First-principles data

compound, symmetry, method, volume [Å³/atom], experiment
Zr2Os3Ir, R-3m, r²SCAN, 16.8, -
GaAlAsI, No. 63, r2SCAN+rVV10, 28.2, -
VFeAs₂, No. 31, r²SCAN, 14.9, -
Au₂InGa₂Sn, No. 115, r2SCAN+rVV10, 21.3, -
CaSiAs₂, No. 122, r²SCAN, 24.1, -
double perovskite Ba₂CdTeO₆, -, r2SCAN+rVV10, 14.5, -
thallium monoselenide, No. 225, GGA-PBE, 28.1, TlSe (I4/mcm): volume 28.02 Å³/atom (diffraction)
CuAlI₄, No. 82, r²SCAN, 37.9, -
AgPaTe3, Cmcm, r2SCAN+rVV10, 29.1, -
LaNiAl4, Cmcm, r²SCAN, 18.4, -
orthorhombic NGO, -, r²SCAN, 11.6, volume 11.44 Å³/atom (diffraction)
CsPt₂Sn₂, No. 164, r²SCAN, 30.1, -
Sr₂ThC₆, No. 139, r2SCAN+rVV10, 17.0, -
calcium azide, No. 70, HSE, 13.4, -
Cs₆PtTe, No. 38, rev-vdW-DF2, 60.7, -
ScAlO3, R3c, r2SCAN+rVV10, 9.7, ScAlO3 (Pnma): volume 9.30 Å³/atom (diffraction)
TiCo2Ni, P4/mmm, r²SCAN, 11.6, -
cuprite copper(I) oxide, -, r2SCAN+rVV10, 12.6, volume 12.96 Å³/atom (diffraction)
Cu3PO4, C2/c, r²SCAN, 11.5, -
Ti₂CuGa₅, No. 123, r²SCAN, 14.7, -
tetragonal scheelite BVO, -, r2SCAN+rVV10, 12.6, BiVO4 (Pbcn): volume 13.44 Å³/atom (diffraction)
SrLaAl₆, No. 38, r²SCAN, 23.2, -
Cu₅Sn₂S₇, No. 5, r²SCAN, 19.5, "volume 19.59 Å³/atom (293 K, diffraction)"
ThUNi2Sn2, P-4m2, r²SCAN, 22.7, -